First-principles data

RbSbS$_{2}$ (space group C2/c); r2SCAN+rVV10; average volume per atom 31.6 A^3/atom [experimental value: RbSbS2 (P1): volume 29.52 Å³/atom (diffraction)]
Pt$_{3}$Ge$_{2}$Sb (space group Cmcm); r2SCAN+rVV10; average volume per atom 18.2 A^3/atom
scheelite-type YVO$_{4}$ (space group I4$_{1}$/a); r2SCAN+rVV10; average volume per atom 11.7 A^3/atom [experimental value: YVO4 (I41/amd): volume 13.28 Å³/atom (diffraction)]
alpha-SnO (space group P4/nmm); PBE0; average volume per atom 18.1 A^3/atom [experimental value: volume 17.48 Å³/atom (diffraction)]
Li3MgHf12N16 (space group Im-3m); r²SCAN; average volume per atom 11.1 A^3/atom
Li$_{4}$IrH$_{5}$ (space group I4/m); r²SCAN; average volume per atom 8.1 A^3/atom
Ca$_{2}$Zr$_{3}$O$_{8}$ (space group C2/m); r²SCAN; average volume per atom 14.3 A^3/atom
Y$_{2}$Re$_{3}$Ru (space group P6$_{3}$/mmc); r²SCAN; average volume per atom 18.3 A^3/atom
Pb3Lu2O6 (space group R-3c); r²SCAN; average volume per atom 16.6 A^3/atom
Li$_{3}$CuH$_{4}$ (space group I$\bar{4}$2m); HSE; average volume per atom 9.1 A^3/atom
BaPt2B2 (space group I4/mmm); GGA-PBEsol; average volume per atom 17.2 A^3/atom
MgBeS$_{2}$ (space group I$\bar{4}$2d); HSEsol; average volume per atom 17.8 A^3/atom
LiCu2AlS4 (space group I-4); r²SCAN; average volume per atom 18.6 A^3/atom
Co$_{4}$Mn$_{19}$Se$_{14}$ (space group P$\bar{4}$m2); r²SCAN; average volume per atom 21.5 A^3/atom
Zr5O2N (space group C2/c); r²SCAN; average volume per atom 15.0 A^3/atom
Ba$_{2}$AuP (space group P2$_{1}$/m); r2SCAN+rVV10; average volume per atom 32.0 A^3/atom
MnNi$_{2}$ (space group I4$_{1}$/amd); r²SCAN; average volume per atom 11.5 A^3/atom
Sb$_{2}$Te$_{2}$I (space group I4/mmm); optB86b-vdW; average volume per atom 35.2 A^3/atom
MgMnV(BO3)2 (space group P2/m); r²SCAN; average volume per atom 9.8 A^3/atom
perovskite BaZrS$_{3}$ (space group Pnma); r2SCAN+rVV10; average volume per atom 24.9 A^3/atom
Ba4Al4Ge3Si (space group Pmm2); r2SCAN+rVV10; average volume per atom 27.6 A^3/atom
CaTaSi$_{4}$C$_{2}$N$_{5}$ (space group Cmc2$_{1}$); r²SCAN; average volume per atom 11.1 A^3/atom
MoGeAs (space group Pnma); HSE; average volume per atom 15.8 A^3/atom
NaMgPdAgBiSb (space group R3m); r2SCAN+rVV10; average volume per atom 23.0 A^3/atom